Computed values

- ScAl3O6 in No. 146: SevenNet-l3i5 (machine-learned potential) E_f -3.1 eV atom⁻¹
- InGaAlAs3 in Imm2: PBEsol (remark: doubtful: it includes the strain energy of another functional's geometry) E_f -0.3 eV atom⁻¹
- HfWN2 in No. 187: PET-OMAD-S (machine-learned potential) E_f -1.1 eV atom⁻¹
- MgZnGeO4 in No. 12: SCAN (remark: doubtful: it includes the strain energy of another functional's geometry) E_f -2.1 eV atom⁻¹
- Ge2Sb2SeS4 in No. 8: LDA E_f -0.3 eV atom⁻¹
- Pt2Cu3 in No. 166: PBE (remark: doubtful: it includes the strain energy of another functional's geometry) E_f 0.0 eV atom⁻¹
- Sc4AlN5 in No. 71: LAK (remark: doubtful: it includes the strain energy of another functional's geometry) E_f -1.9 eV atom⁻¹
- In3Ga3As5Sb in Pm: PBE E_f -0.2 eV atom⁻¹
- Si4SnGe3 in No. 215: PET-OMAD-S (machine-learned potential) E_f 0.1 eV atom⁻¹
- α-CaGe2: PBEsol E_f -0.5 eV atom⁻¹
- NbMo3S3Se2Te3 in No. 6: rev-vdW-DF2 E_f -0.7 eV atom⁻¹
- HfTi3O8 in Cmmm: SevenNet-l3i5 (machine-learned potential) E_f -3.1 eV atom⁻¹
- LaYS3 in No. 156: SCAN (remark: doubtful: it includes the strain energy of another functional's geometry) E_f -2.4 eV atom⁻¹
- WMoPt2 in Pmm2: PBEsol E_f -0.3 eV atom⁻¹
- MoWO4 in Pc: r2SCAN E_f -2.1 eV atom⁻¹
- SnSi3 in No. 31: PET-OMAD-S (machine-learned potential) E_f 0.1 eV atom⁻¹
- Sc2BiAlO6 in No. 148: revPBE (remark: doubtful: it includes the strain energy of another functional's geometry) E_f -2.5 eV atom⁻¹
- Mo2TeS3, nanosheet: PBEsol E_f -0.8 eV atom⁻¹
- L21 ScAu2In: r2SCAN+rVV10 (remark: doubtful: it includes the strain energy of another functional's geometry) E_f -0.7 eV atom⁻¹
- TaNb3O10 in No. 6: LDA E_f -2.9 eV atom⁻¹
- LiNbO3-type LiTaO3: r2SCAN E_f -2.9 eV atom⁻¹; vs measured: formation enthalpy = -1416 kJ/mol, or -2.935 eV/atom (rhombohedral, powder, 298 K, oxide melt solution calorimetry with thermochemical cycle)
- NaTaO3 in R3c: SevenNet-l3i5+D3(BJ) (machine-learned potential) (remark: doubtful) E_f -2.7 eV atom⁻¹; vs measured: NaTaO3 (orthorhombic perovskite, Pnma): formation enthalpy = -1378 kJ/mol, or -2.856 eV/atom (powder, 298 K, oxide melt solution calorimetry with thermochemical cycle)
- Sc4Se2Te3S, nanosheet: PBE (remark: doubtful: it includes the strain energy of another functional's geometry) E_f -1.4 eV atom⁻¹
- rock-salt HfN in No. 225: WC (remark: doubtful: it includes the strain energy of another functional's geometry) E_f -2.1 eV atom⁻¹; vs measured: formation enthalpy = -373.6 kJ/mol (298 K, Kubaschewski thermochemical tables)
- TaGe2 in P6222: r2SCAN (remark: doubtful: it includes the strain energy of another functional's geometry) E_f -0.2 eV atom⁻¹
- NbWS2Te2 in No. 156: PBE+D3(BJ) E_f -0.6 eV atom⁻¹
- MnPdGe in No. 189: r2SCAN (remark: doubtful: it includes the strain energy of another functional's geometry) E_f -0.4 eV atom⁻¹
- Na2BiNbO6 in No. 225: PW91 (remark: doubtful: it includes the strain energy of another functional's geometry) E_f -1.7 eV atom⁻¹
- Li4Cd2SnGeS8 in No. 6: PBE (remark: doubtful: it includes the strain energy of another functional's geometry) E_f -0.9 eV atom⁻¹
- In2Ga2PSb3 in R3m: PET-OMat-S (machine-learned potential) E_f -0.1 eV atom⁻¹
- α-PbO2-type SnO2 in No. 60: PBEsol E_f -1.8 eV atom⁻¹; vs measured: SnO2 (rutile, P42/mnm): formation enthalpy = -138.8 kcal/mol
- Fe2SSe in No. 99, nanosheet, 1L nanosheet: PET-OMat-S (machine-learned potential) (remark: doubtful: it includes the strain energy of another functional's geometry) E_f -0.4 eV atom⁻¹